How well do first-principles methods describe PuNi3-type ThFe3?

Lattice constant a
- calculated, r2SCAN: 5.194 Å
- lab: 5.22 Å (PuNi3 type)
- lab: 5.18 Å (PuNi3 type)

Net moment
- calculated, r2SCAN: 1.63 μB/atom
- lab: 1.03 μB (saturation moment per atom, PuNi3 type, 0 K)

Lattice constant c
- calculated, r2SCAN: 25.25 Å
- lab: 24.96 Å (PuNi3 type)

Volume
- calculated, r2SCAN: 16.37 Å³/atom
- calculated, the RPA on the volume (on r2SCAN's orbitals): 16.72 Å³/atom
- lab: 16.27 Å³/atom (diffraction)